Computed values

[r2SCAN meta-GGA] (105) Fe5SiB2 surface (I4/mcm): surface energy = 2.51 J/m2
[r2SCAN+rVV10] Sn2MgSb2 (P63/mmc): energy of formation = -0.07 eV/atom
[r2SCAN+U] CoPdO4 (P2/c): density = 6.74 g/cm³, states at Fermi level = 0.453 per eV per atom
[r2SCAN meta-GGA] Pd6B (C2/c), temperature: 300 (remark: without scattering by electrons; metallic, and in good metals electrons carry most of the heat; the lattice part leaves out scattering by electrons, so may be too high): lattice thermal conductivity in its best direction at 300 K by the Boltzmann equation in r2SCAN = 3.69 W/(m K), mean lattice thermal conductivity with one isotope of each element at 300 K by the Boltzmann equation in r2SCAN = 3.59 W/(m K), lattice thermal conductivity along a at 300 K by the Boltzmann equation in r2SCAN = 3.55 W/(m K), lattice thermal conductivity along b at 300 K by the Boltzmann equation in r2SCAN = 3.46 W/(m K), lattice thermal conductivity along c at 300 K by the Boltzmann equation in r2SCAN = 3.66 W/(m K)
[r2SCAN+U] Li2FeO3 (P21/c): shear modulus = 86 GPa, Young's modulus = 203 GPa
[r2SCAN+rVV10] AlSn2Se5F (P2/m): density = 5.09 g/cm³, energy above competing phases = 30 meV/atom, cohesive energy = 3.81 eV/atom, states at Fermi level = 0.05 per eV per atom
[r2SCAN meta-GGA] HfNbFeC (I4mm) (remark: the magnetic order is undecided): largest atomic moment = 1.57 μB, magnetisation = 0.19 T, size of the spin polarisation at Fermi level = 50 %, lead of parallel spins over the best other order = 0.9 meV per magnetic atom
[r2SCAN+rVV10] Cu2TiO6Se (P-1): volume = 11.8 Å³/atom
[r2SCAN+U] CoGa2TiO6 (Ibca): largest atomic moment = 2.55 μB, magnetisation = 0.00 T, lead of parallel spins over the best other order = -3.4 meV per magnetic atom
[r2SCAN meta-GGA] MgYLaO4 (Pnma): density = 4.84 g/cm³, energy above competing phases = 66 meV/atom, cohesive energy = 6.50 eV/atom
[r2SCAN+rVV10] VBSeS3 (C2/m): volume = 17.6 Å³/atom
[r2SCAN, by a search for non-collinear orders] TaMn2Fe6 (I41/amd): net moment with spins free to turn = 19.46 μB per formula unit
[r2SCAN meta-GGA] SrTaSO7 (P-1): volume = 13.3 Å³/atom
[r2SCAN+rVV10] (11-20) HgFrSb surface (P63/mmc): surface energy = 0.34 J/m2
[r2SCAN meta-GGA] Zn5N3 (P-3m1): calculated band gap = 0.00 eV
[r2SCAN meta-GGA] AlGaScFeN4 (P21): net moment = 0.00 μB/atom
[r2SCAN meta-GGA] (100) SnTi3 surface (Pm-3n): work function = 3.70 eV
[r2SCAN+rVV10] ScAs3Se6 (P-1): calculated least direct gap = 1.01 eV
[r2SCAN meta-GGA] B2S3 (I213), (100) surface: surface energy = 0.24 J/m2
[r2SCAN+U+rVV10] VSbO4Se (P21): largest atomic moment = 1.53 μB, magnetisation = 0.00 T, lead of parallel spins over the best other order = -3 meV per magnetic atom
[r2SCAN+rVV10] Cr2YAs3 (Cmcm): volume = 18.5 Å³/atom
[r2SCAN+U] VAcO3 (Imma): volume = 12.6 Å³/atom
[r2SCAN+U] Fe3Mg4Cu3Sb2O15 (P-62m): gain of the lowest order found, collinear or not, over the try's own = 20.7 meV per magnetic atom, gain of a non-collinear order with the crystal held = 23.6 meV per magnetic atom, angle between the nearest spins that lie on no one line = 120 °, gain of a non-collinear order over the lowest collinear one = 20.7 meV per magnetic atom, gain of a non-coplanar order over the lowest flat or collinear one = 0.0 meV per magnetic atom, lead of the lowest order, collinear or not, over parallel spins = 292 meV per magnetic atom
[r2SCAN meta-GGA] (10-17) In2BaGe6As2 surface (R-3m): surface energy = 0.73 J/m2
[r2SCAN+U] NiZn7O8 (Cm): largest atomic moment = 1.65 μB, magnetisation = 0.00 T, lead of parallel spins over the best other order = -21.7 meV per magnetic atom
[an optimally tuned hybrid with spin-orbit coupling] La2SrTe4 (I-42d): calculated band gap = 1.83 eV
[r2SCAN meta-GGA] TiBa4As4 (P-43n), gap: HSE06, wavelength: 589, thickness: 500: calculated Kane energy of the transition across the least direct gap = 0.50 eV
[G0W0@r2SCAN (with r2SCAN's spin-orbit coupling added)] AlSb (F-43m): calculated least direct gap by G0W0 with spin-orbit coupling = 2.32 eV, calculated excess of the least direct gap over the band gap by G0W0 with spin-orbit coupling = 0.53 eV
[r2SCAN meta-GGA] trimagnesium diborate (R-3c): volume = 9.2 Å³/atom; vs measured: Mg3(BO3)2 (Pnnm): volume 9.29 Å³/atom (diffraction)
[r2SCAN meta-GGA] Ga2Fe5Si (I4/mmm): energy of formation = -0.12 eV/atom
[r2SCAN+rVV10] AlRuMnTi (F-43m): volume = 13.8 Å³/atom
[r2SCAN meta-GGA] Th4CrO8 (P-4): energy of formation = -3.76 eV/atom